Calculated properties

crystal & functional & remark & cell parameter along the b axis [Å] & expt. \\
\hline
monoclinic L-histidine (C$_6$H$_9$N$_3$O$_2$) & rVV10 & doubtful & 7.133 & a = 5.165, b = 7.232, c = 9.496 Å (single crystal, 5 K, single-crystal X-ray diffraction, on the paper's own axes) \\